Simulation summary

[BLYP] Cs₂W₃O₁₂Te (P6₃): bulk modulus B = 41 GPa
[revPBE+D3] Mo₂BC (Cmcm): isotropic shear modulus = 210 GPa, orientation-averaged Young's modulus = 523 GPa, Poisson coefficient ν in the isotropic approximation = 0.247, elastic modulus C11 = 573 GPa, elastic modulus C12 = 213 GPa, elastic modulus C13 = 238 GPa [measured: Young's modulus 460 GPa (orthorhombic)]
[MS2] Li₂GeO₃ (Cmc2₁) (remark: without LO-TO splitting): highest phonon wavenumber at q = 0 (without LO–TO splitting) = 837 1/cm
[revPBE] thorianite (ThO₂): V/N = 15.0 A^3/atom [measured: volume 14.63 Å³/atom (diffraction)]
[r2SCAN+rVV10, under hydrostatic pressure] chalcopyrite GaCuS₂: bulk modulus B = 90 GPa [measured: bulk modulus 94 GPa (chalcopyrite)]
[PET-OMATPES (a learned potential that was trained on r2SCAN), at its own relaxed structure and not DFT's] NiLa₃ (Pnma): formation energy from the elements = -0.17 eV atom⁻¹ [measured: formation enthalpy -52.1 kJ/mol, or -0.135 eV/atom]
[BLYP] ThBa₃Se₇ (Imm2): cell length a = 5.989 Å, cell parameter along the b axis = 12.875 Å, c = 9.840 Å
[DFT-HSE06] Li₂B₄O₇ (I4₁cd): isotropic shear modulus = 44.6 GPa, orientation-averaged Young's modulus = 99.1 GPa, Poisson coefficient ν in the isotropic approximation = 0.110, elastic modulus C11 = 130 GPa, elastic modulus C12 = 7.5 GPa, elastic modulus C13 = 26.1 GPa [measured: C11 130.9 GPa (tetragonal), C12 1.5 GPa (tetragonal), C13 29.7 GPa (single crystal, 298 K)]
[DFT-HSE06] spinel CdTm₂S₄, r²SCAN-relaxed geometry (remark: 4f levels left out): calculated bandgap energy = 2.12 eV [measured: optical gap 2.4 eV (spinel, approximate, optical absorption)]
[DFT-r2SCAN] BeI2 (I41/acd): calculated bandgap energy = 4.62 eV
[DFT-PBE] SnMn₃ (P6₃/mmc): formation energy from the elements = 0.12 eV atom⁻¹
[PBE+D3] Cr₂CdSe₄ spinel (remark: D3 may have made this false): bulk modulus B = 75 GPa [measured: bulk modulus 81 GPa (powder, 300 K, synchrotron XRD in helium)]
[DFT (LDA)] Mo3Sb7 (Im-3m): V/N = 21.3 A^3/atom
[BEEF-vdW] A15 PbNb₃ (Pm3̄n): formation energy from the elements = 0.16 eV atom⁻¹ [measured: formation enthalpy -41.6 kJ/mol (high-temperature direct synthesis calorimetry)]
[RPBE] half-Heusler NiDySb: V/N = 22.0 A^3/atom [measured: volume 20.92 Å³/atom (diffraction)]
[DFT (LDA)] W₂YbLiO₈ (P2/c): cell length a = 4.902 Å, cell parameter along the b axis = 5.755 Å, c = 10.719 Å, unit-cell angle β = 114.69 degrees
[PBE0] TiS₃ (P2₁/m): calculated smallest direct band-gap energy Eg,dir = 1.74 eV [measured: band gap 1.3 eV]
[MS2] alpha-CsCl: elastic modulus C33 = 36.1 GPa, elastic modulus C44 = 8.0 GPa, elastic modulus C66 = 8.0 GPa [measured: C44 8.04 GPa (CsCl type, single crystal, 298 K)]
[G0W0 from PBE] K₄GeP₄S₁₂ (C2/c), structure from r2SCAN with the rVV10 vdW correction: calculated bandgap energy = 3.75 eV [measured: K4GeP4S12 (monoclinic): band gap 3.0 eV (single crystal)]
[DFT-r2SCAN] HgSO4 (Pmn21): cell length a = 6.622 Å, c = 4.848 Å [measured: a = 6.572, b = 4.778, c = 4.812 Å (diffraction, on the paper's own axes)]
[PBE0] SmNbO4 (C2/c) (remark: 4f levels left out): calculated smallest direct band-gap energy Eg,dir = 6.17 eV [measured: band gap 4.95 eV (monoclinic fergusonite, powder, UV-vis diffuse reflectance)]
[DFT-PBEsol] Y5Pb3 (P63/mcm): formation energy from the elements = -0.65 eV atom⁻¹ [measured: formation enthalpy -535.2 kJ/mol, or -0.6934 eV/atom (direct isoperibol calorimetry)]
[vdW-DF2] HgF₂ (Fm3̄m): cell length a = 5.736 Å [measured: a = 5.551 Å (fluorite or antifluorite)]
[DFT-HSE06] Ni2TaAl (Fm-3m): V/N = 13.1 A^3/atom